We ran r2SCAN on Te substituting for In in chalcopyrite CuInSe2 [I-42d] (1 in 8) and found that its lattice constant a is 5.826 Å, its unit cell dimension c is 11.71 Å, its avg. dopant–NN distance (4 neighbors) is 2.880 Å and its relative change in mean atomic volume is 1.107 %.
We ran PBEsol on CaSnO3 [R-3] and found that its lattice constant a is 5.504 Å and its unit cell dimension c is 15.23 Å. In the lab, CaSnO3 (R-3) shows a = 5.487, c = 15.287 Å (diffraction).
When rhombohedral Cr4BiSe8 [R-3m, no. 166] is calculated with r2SCAN, the lattice constant a is 7.281 Å and the unit cell dimension c is 20.39 Å.
When Sb_Ti in tetragonal Ag4TiTe4 [I-42m, no. 121] (1 in 4) is calculated with r2SCAN, the lattice constant a is 6.432 Å, the unit cell dimension c is 12.98 Å, the avg. dopant–NN distance (4 neighbors) is 2.959 Å and the relative change in mean atomic volume is 1.445 %.
We ran r2SCAN on tetragonal ordered Ta2W0.5Mo2.5 [P4/mmm, no. 123] and found that its lattice constant a is 3.203 Å and its unit cell dimension c is 16.05 Å.
When trigonal ordered Ba0.5Sr0.5PdZn [P-3m1, no. 164] is calculated with r2SCAN, the lattice constant a is 4.427 Å and the unit cell dimension c is 8.949 Å.
We ran PBEsol on As_S in monoclinic Cu2SnSSe2 [Cm, no. 8] (1 in 6) and found that its lattice constant a is 6.782 Å, its unit cell dimension b is 11.80 Å, its unit cell dimension c is 6.525 Å, its avg. dopant–NN distance (2 neighbors) is 2.320 Å and its relative change in mean atomic volume is 0.443 %.
When Ni_Ru in cubic RuCoCuAl [F-43m, no. 216] (1 in 8) is calculated with PBEsol, the lattice constant a is 5.766 Å, the avg. dopant–NN distance (8 neighbors) is 2.432 Å and the relative change in mean atomic volume is -0.942 %.
When P_As in tetragonal Hf2Ni9As [P4/mmm, no. 123] (1 in 4) is calculated with r2SCAN, the lattice constant a is 3.654 Å, the unit cell dimension c is 10.83 Å, the avg. dopant–NN distance (12 neighbors) is 2.484 Å and the relative change in mean atomic volume is -0.590 %.
We ran r2SCAN on hexagonal YSi2 [P6/mmm, no. 191] and found that its lattice constant a is 4.073 Å and its unit cell dimension c is 3.994 Å. In experiments on it, a = 3.83, c = 4.14 Å (diffraction).
When C substituting for N (site 2 of 2) in TaCrN [P31m] (1 in 9) is calculated with r2SCAN, the lattice constant a is 5.073 Å, the unit cell dimension c is 4.638 Å, the avg. dopant–NN distance (6 neighbors) is 2.049 Å and the relative change in mean atomic volume is 0.307 %.
When Hf substituting for Zr (next to 4 Co and 3 Ni) in Zr4CoNi3 [Pmm2] (1 in 16) is calculated with r2SCAN, the lattice constant a is 3.244 Å, the unit cell dimension b is 4.056 Å, the unit cell dimension c is 9.942 Å, the avg. dopant–NN distance (7 neighbors) is 2.690 Å and the relative change in mean atomic volume is -0.210 %.
We ran r2SCAN on Sr2CaMoN4 [Pmn21] and found that its lattice constant a is 7.678 Å, its unit cell dimension b is 6.890 Å and its unit cell dimension c is 5.569 Å.
We ran PBEsol on Zn_Ni (site 2 of 3) in orthorhombic MnFe3PtNi3 [Imm2, no. 44] (16.7% Zn) and found that its lattice constant a is 3.584 Å, its unit cell dimension b is 3.577 Å, its unit cell dimension c is 14.55 Å, its avg. dopant–NN distance (12 neighbors) is 2.532 Å and its relative change in mean atomic volume is 1.567 %.
We ran r2SCAN on trigonal Ba3Cu4P4 [P-3m1, no. 164] and found that its lattice constant a is 4.086 Å and its unit cell dimension c is 16.68 Å.
When vanadium replacing Au in A15 Ta3Au (12.5% V) is calculated with r2SCAN, the lattice constant a is 5.204 Å, the avg. dopant–NN distance (12 neighbors) is 2.839 Å and the relative change in mean atomic volume is -0.394 %.
We ran r2SCAN on Bi substituting for Te (next to 3 Cd and 1 Mg) in MgCd3S3Te [Cm] (1 in 4) and found that its lattice constant a is 28.12 Å, its unit cell dimension b is 4.173 Å, its unit cell dimension c is 7.390 Å, its avg. dopant–NN distance (4 neighbors) is 2.815 Å and its relative change in mean atomic volume is 0.018 %.
When Mg substituting for Sc (site 2 of 2) in Sc4ZrPd5 [P4/mmm] (25% Mg) is calculated with r2SCAN, the lattice constant a is 3.214 Å, the unit cell dimension c is 17.00 Å, the avg. dopant–NN distance (8 neighbors) is 2.794 Å and the relative change in mean atomic volume is -2.576 %.
When wolframite-type InVO4 [P2/c, no. 13] is calculated with r2SCAN, the lattice constant a is 4.738 Å, the unit cell dimension b is 5.631 Å, the unit cell dimension c is 4.942 Å and the β (conventional cell) is 92.15 °.
We ran HSE06+D3 on TiSn2S2Se4 [C2/m] and found that its lattice constant a is 13.89 Å, its unit cell dimension b is 3.668 Å, its unit cell dimension c is 9.016 Å, its crystallographic density D_x is 5.032 g/cm3, its mean nearest-neighbour (NN) spacing is 2.568 Å and its β (conventional cell) is 107.1 °.
When Au_In in thortveitite-type In2Si2O7 (1 in 6) is calculated with HSE06, the lattice constant a is 6.748 Å, the unit cell dimension b is 8.636 Å, the unit cell dimension c is 4.694 Å, the avg. dopant–NN distance (6 neighbors) is 2.243 Å and the relative change in mean atomic volume is 0.467 %.
When Ga_In (site 1 of 2) in orthorhombic ordered In0.75Al0.25As [Amm2, no. 38] (1 in 12) is calculated with r2SCAN, the lattice constant a is 4.224 Å, the unit cell dimension b is 8.446 Å, the unit cell dimension c is 11.93 Å, the avg. dopant–NN distance (4 neighbors) is 2.486 Å and the relative change in mean atomic volume is -1.360 %.
We ran r2SCAN on Zn substituting for Cu in CaCuO2 [P4/mmm] (1 in 8) and found that its lattice constant a is 3.847 Å, its unit cell dimension c is 3.161 Å, its avg. dopant–NN distance (4 neighbors) is 1.956 Å and its relative change in mean atomic volume is 0.599 %.
When Ga substituting for C in SrMgC2O6 [R-3] (1 in 8) is calculated with r2SCAN, the lattice constant a is 4.967 Å, the unit cell dimension c is 16.57 Å, the avg. dopant–NN distance (3 neighbors) is 1.750 Å and the relative change in mean atomic volume is 2.944 %.
We ran r2SCAN on a two-dimensional structure of ScInS3 and found that its lattice constant a is 3.853 Å, its unit cell dimension b is 6.496 Å and its thickness between the outermost atoms is 7.362 Å.
We ran r2SCAN on In_Zn in tetragonal ordered Hg0.5Zn0.5Se0.25Te0.75 [P-4m2, no. 115] (1 in 8) and found that its lattice constant a is 4.435 Å, its unit cell dimension c is 12.60 Å, its avg. dopant–NN distance (4 neighbors) is 2.783 Å and its relative change in mean atomic volume is 2.428 %.
We ran r2SCAN on Ca_Y (16-fold site) in monoclinic Y3Ru3Ga8 [C2/m, no. 12] (1 in 6) and found that its lattice constant a is 13.16 Å, its unit cell dimension b is 9.696 Å, its unit cell dimension c is 4.188 Å, its avg. dopant–NN distance (16 neighbors) is 3.262 Å and its relative change in mean atomic volume is 0.611 %.
We ran r2SCAN on Pd4NiAl5 [P4/mmm] and found that its lattice constant a is 2.998 Å and its unit cell dimension c is 15.27 Å.
When LaInPo2 [Amm2] is calculated with r2SCAN, the lattice constant a is 4.773 Å, the unit cell dimension b is 4.562 Å and the unit cell dimension c is 12.41 Å.
When Zr5Cu3 [P4/mmm] is calculated with r2SCAN, the lattice constant a is 3.211 Å and the unit cell dimension c is 14.57 Å.
When Cr substituting for Pd in pyrite-type PdN2 [Pa-3] (1 in 16) is calculated with r2SCAN, the lattice constant a is 4.975 Å, the avg. dopant–NN distance (6 neighbors) is 2.135 Å and the relative change in mean atomic volume is -2.402 %.
When tetragonal NbPd4 [I4/m, no. 87] is calculated with r2SCAN, the lattice constant a is 6.295 Å, the unit cell dimension c is 3.848 Å, the crystallographic density D_x is 11.29 g/cm3, the mean nearest-neighbour (NN) spacing is 2.754 Å and the minimum interatomic distance is 2.754 Å.